Cs2 Hf1 Na2 S1 Se3 [P1, triclinic] / DFT-PBEsol / transverse sound velocity vt of the polycrystalline aggregate: 1.071 km/s / Debye temperature derived from elastic moduli: 107.0 K
Ag4 As2 Ba1 P2 Sr3 [Cm, monoclinic] / PET-OMat-S (machine-learned potential) / transverse sound velocity vt of the polycrystalline aggregate: 2.317 km/s / Debye temperature derived from elastic moduli: 260.5 K
TaRhIrAl [Pmmm] / DFT-PBEsol / transverse sound velocity vt of the polycrystalline aggregate: 2.375 km/s / Debye temperature derived from elastic moduli: 324.4 K
PbH4O2BrCl [Cm] / DFT-PBEsol / transverse sound velocity vt of the polycrystalline aggregate: 0.845 km/s / Debye temperature derived from elastic moduli: 106.1 K
Ag1 Ru3 Si4 Yb2 [C222, orthorhombic] / PET-OMat-S (machine-learned potential) / transverse sound velocity vt of the polycrystalline aggregate: 2.759 km/s / Debye temperature derived from elastic moduli: 358.7 K
CdHg3ZnSTe4 [Cm] / MACE-MPA-0 (machine-learned potential) / transverse sound velocity vt of the polycrystalline aggregate: 1.498 km/s / Debye temperature derived from elastic moduli: 155.6 K
Hg1 Mg3 S2 Se4 Zn2 [P1, triclinic] / DFT-PBEsol / transverse sound velocity vt of the polycrystalline aggregate: 2.053 km/s / Debye temperature derived from elastic moduli: 238.2 K
Li2 S3 Te1 [Cc, monoclinic] / DFT-r2SCAN (remark: doubtful: it relaxed to a cell whose proportions differ from the given one's by over 8%) / transverse sound velocity vt of the polycrystalline aggregate: 2.042 km/s / Debye temperature derived from elastic moduli: 240.7 K
rock-salt caesium bromide [Fm-3m, cubic] / DFT (LDA) / transverse sound velocity vt of the polycrystalline aggregate: 1.259 km/s / Debye temperature derived from elastic moduli: 119.8 K [measured: CsBr (CsCl type, Pm-3m): transverse speed of sound 1.408 km/s (single crystal, 298 K, Hill average of single-crystal constants, ultrasonic pulse), Debye temperature 130 K (calorimetric)]
Be1 S2 Se2 Zn3 [Cmm2, orthorhombic] / DFT-PBEsol / transverse sound velocity vt of the polycrystalline aggregate: 2.816 km/s / Debye temperature derived from elastic moduli: 348.6 K
Cd1 Cu2 Ge1 S2 Se2 [P1, triclinic] / PET-OMat-S (machine-learned potential) / transverse sound velocity vt of the polycrystalline aggregate: 2.200 km/s / Debye temperature derived from elastic moduli: 261.5 K
Sn3Pb3Si4Ge2 [Cm] / MACE-MPA-0 (machine-learned potential) / transverse sound velocity vt of the polycrystalline aggregate: 1.563 km/s / Debye temperature derived from elastic moduli: 170.1 K
Ba2SrLa3Ca6 [I4mm] / PET-OMat-S (machine-learned potential) / transverse sound velocity vt of the polycrystalline aggregate: 1.717 km/s / Debye temperature derived from elastic moduli: 159.5 K
Al1 Mg2 O8 Sc3 [R-3m, rhombohedral] / PET-MAD-S 1.6 (machine-learned potential) / transverse sound velocity vt of the polycrystalline aggregate: 4.883 km/s / Debye temperature derived from elastic moduli: 721.1 K
B2 Ba2 Ca1 S2 Se4 [P-1, triclinic] / SevenNet-l3i5+D3(BJ) (machine-learned potential) / transverse sound velocity vt of the polycrystalline aggregate: 1.823 km/s / Debye temperature derived from elastic moduli: 205.9 K
BaSnS2 [Pm] / DFT-PBEsol / transverse sound velocity vt of the polycrystalline aggregate: 2.136 km/s / Debye temperature derived from elastic moduli: 235.9 K [measured: BaSnS2 (monoclinic, P21/c): Debye temperature 198 K (powder, calorimetric, heat capacity)]